Computed values

| Formula | Space group | Case | Method | Remark | Result | lab value |
|---|---|---|---|---|---|---|
| Na2Lu4Si8PN17 | Cm | - | r2SCAN meta-GGA | - | density ρ 5.46 g/cm3; energy relative to competing phases 25 meV atom⁻¹ | - |
| GaBAs2 | I-42d | - | r2SCAN meta-GGA | - | density ρ 5.40 g/cm3; energy relative to competing phases 114 meV atom⁻¹; energy of cohesion 3.87 eV atom⁻¹ | - |
| Th2O2S | P-3m1 | - | r2SCAN meta-GGA | - | density ρ 9.65 g/cm3; energy relative to competing phases 17 meV atom⁻¹; energy of cohesion 7.42 eV atom⁻¹; electronic density of states at the Fermi level N(E_F) 0.28 per eV per atom | - |
| Mn13Ge2I24 (01-11) | P-3 | - | r2SCAN meta-GGA | perhaps lowered by a distortion | specific surface energy 0.08 J/m2 | - |
| K2Li3MnO4 | I41/acd | neutral O vacancy | r2SCANh | - | change in net magnetic moment per vacancy 0.00 Bohr magnetons | - |
| wurtzite MnO | - | - | r2SCAN+U | - | density ρ 4.43 g/cm3; energy relative to competing phases -57 meV atom⁻¹ | MnO (rocksalt, Fm-3m): density 5.45 g/cm³ |
| Ca2PtTiO6 | P2_1/c | - | r2SCAN+rVV10 | - | magnetic moment 0.00 μB/atom | - |
| Na2Tl5Ag3Mg2Hg2S14 | P2_1 | - | r2SCAN meta-GGA | - | mean atomic volume 25.9 Å3/atom | - |
| CuAlO2 | I-4m2 | - | r2SCAN meta-GGA | - | modulus of elasticity in shear 31 GPa; Young's modulus 86 GPa | - |
| RbHfON | P4/nmm | - | r2SCAN+rVV10 | - | modulus of elasticity in shear 33 GPa; Young's modulus 86 GPa | - |
| SiC | P3m1 | - | r2SCAN meta-GGA | - | K_0 220 GPa | SiC (phase not stated): bulk modulus 210 GPa (polycrystal, 298 K) |
| HfSn2S6 | P-31m | Ga at the Sn position | r2SCAN+rVV10, against HSE06's band edges | relaxed again to a c axis 13% shorter than its try's | acceptor ionisation energy (E_A − E_V) 0.53 eV; ionization energy of the deepest defect level, measured from the nearer band edge 0.53 eV; E_peak of the acceptor emission 0.28 eV; classical capture barrier height in the configuration coordinate diagram 0.03 eV | - |
| Hf2ZrPbB5 | P-6m2 | - | DFT (PBEsol) | - | density ρ 10.61 g/cm3; energy relative to competing phases 38 meV atom⁻¹; electronic density of states at the Fermi level N(E_F) 0.23 per eV per atom | - |
| CsZr2AlSiTe2 | I-4m2 | - | r2SCAN+rVV10 | - | surface energy weighted by Wulff facet area fractions 0.65 J/m2; area fraction of the dominant facet family in the Wulff shape 52 %; Wulff shape flatness 2.41; elongation of the equilibrium morphology 1; sphericity of the equilibrium crystal shape 0.81; E_form (5 nm NP) -0.738 eV atom⁻¹ | - |
| quadruple perovskite SrCu3Ti4O12 | - | - | r2SCAN+U | - | computed E_g 1.91 eV | - |
| LiCu4Cd6Ga5S16 | P2 | - | HSE06 hybrid DFT | - | computed smallest direct gap 1.33 eV; computed electronic band gap E_g with SOC included 1.33 eV | - |
| AgIn3P2Te2 | P-4m2 | (001) surface | band alignment (HSE06, as a correction to r2SCAN+rVV10) | - | band-edge margin for hydrogen production at pH 7 with the HSE06 hybrid functional -0.09 eV; VBM offset below the O₂/H₂O redox level at pH 7 (HSE06) -0.27 eV; minimum HSE06 band-edge margin of the lowest-energy surface for straddling the water redox potentials at neutral pH -0.27 eV | - |
| Al8CO4N4 | P3 | - | r2SCAN meta-GGA | - | mean atomic volume 11.2 Å3/atom | - |
| V2O5 | P-4m2 | - | r2SCAN meta-GGA | - | Fröhlich α_e 1.91; electron Fröhlich polaron binding energy E_pol 167.4 meV; phonon-renormalised electron mass (Fröhlich polaron) 1.571 mₑ; hole Fröhlich coupling constant α 2.20; Fröhlich polaron binding energy for holes 195.0 meV; hole large-polaron effective mass 2.253 mₑ | - |
| ZrNb2C2 | C2/m | - | r2SCAN meta-GGA | - | mean atomic volume 13.9 Å3/atom | - |
| Ti3CoNi2Ga3 | P-6 | - | r2SCAN meta-GGA | - | modulus of elasticity in shear 93 GPa; Young's modulus 233 GPa | - |
| orthorhombic SiP2 | Pnma | - | HSE06 hybrid DFT | - | computed E_g 2.09 eV | optical gap 2.06 eV (5.5 K, A-exciton photoluminescence) |
| Mn2FeN3 (01-11) | P-3m1 | - | r2SCAN meta-GGA | - | specific surface energy 1.31 J/m2 | - |
| Cd(OH)F (010) | Pnma | atoms: as cut, against: Si | HSE06, as a correction to r2SCAN+rVV10 | - | ionization energy I from DFT-HSE06 7.79 eV; electron affinity (EA) from the HSE06 hybrid functional 4.04 eV | - |